1. hexagonal CoMnGe (#194), (0001) biaxial strain, ε = +0.8%: SevenNet-l3i5 (machine-learned potential) V/N 12.4 Å3/atom
2. monoclinic Pb$_6$S$_5$Se (#12), +3% biaxial strain in (100), no Poisson relaxation: PBEsol (remark: doubtful: the gap is so narrow that the bands may be inverted) harmonic average of the effective mass of holes over crystal directions 0.133 mₑ
3. MgCdZn2S4 (P3m1), +1% biaxial strain in the (0001) plane, other dimensions held: PBEsol low-frequency dielectric constant 8.8
4. tetragonal CuNaO (#139): PBEsol+U CBM effective mass 0.62 mₑ
5. orthorhombic SnGe$_2$HfO$_8$ (#35): PET-MAD-S 1.6 (machine-learned potential) V/N 10.8 Å3/atom
6. hexagonal FeGe (P6/mmm), +3.6% shear strain between [0001] and [1-100]: WC magnetic moment per atom 0.64 μB/atom; vs experiment: FeGe (P213): net moment = 0.5 μB/atom (on a bulk sample)
7. monoclinic InAl$_2$Ni (#10), (001) biaxial strain, ε = +2.4%: PBE electronic density of states near the Fermi level (within about 0.2 eV) 0.319 states/eV per atom, average in-plane stress (σ$_{xx}$ + σ$_{yy}$)/2 (tensile > 0) 2.999 GPa
8. monoclinic ZnMnMgN$_3$ (#9), NSP calculation: PBE V/N 11.7 Å3/atom
9. tetragonal Zn$_5$CdAs$_4$ (#111): PBEsol V/N 20.9 Å3/atom
10. theta-Al2O3 (C2/m): HSE06@PBE calculated energy gap 6.38 eV; vs experiment: band gap = 7.4 eV (θ)
11. CuAu-ordered AlGaAs$_2$ (#115): rSCAN V/N 22.9 Å3/atom
12. trigonal Al$_2$GaAs$_2$Sb (#156): r2SCAN CBM effective mass 0.08 mₑ